Compound; Space group; Case; Theory; Remark; Result; expt.
Ru2Al3; P-3m1; -; SCAN; -; volume 15.1 Å³/atom; -
TiV2C2; C2/m; -; PBEsol; doubtful: it relaxed to a cell whose proportions differ from the given one's by over 8%; "density of states within about 0.4 eV of the Fermi level 0.434 states/eV per atom; highest zone-centre vibration of the computed cell 723.5 cm⁻¹"; -
Ru3Co2Al5; P4/mmm; -; optB88-vdW; -; volume 12.8 Å³/atom; -
antiperovskite Sc3InN; -; under uniaxial strain of -3% in the [111] direction; r2SCAN; -; volume 17.3 Å³/atom; unstrained Sc3InN (Pm-3m): volume 17.60 Å³/atom (diffraction)
Ge2Sn5Si; Cmm2; +3% biaxial strain in the (001) plane; SevenNet-0 (machine-learned potential); -; lowest optical phonon at the zone centre (negative if imaginary) 33.25 cm⁻¹; -
rock-salt TiC; Fm-3m; -0.75% uniaxial strain along [001]; PET-MAD-S 1.6 (machine-learned potential); -; volume 10.2 Å³/atom; unstrained TiC (Fm-3m): volume 10.13 Å³/atom (diffraction)
TiMo7; P4/mmm; -3% biaxial strain in the (001) plane; HSE06; doubtful: the k-mesh, or the interpolation on it, may be too coarse; density of states within about 0.2 eV of the Fermi level 0.479 states/eV per atom; -
La2CrMoO8; C2; under uniaxial strain of +3% in the [001] direction; HSE06; -; volume 13.7 Å³/atom; -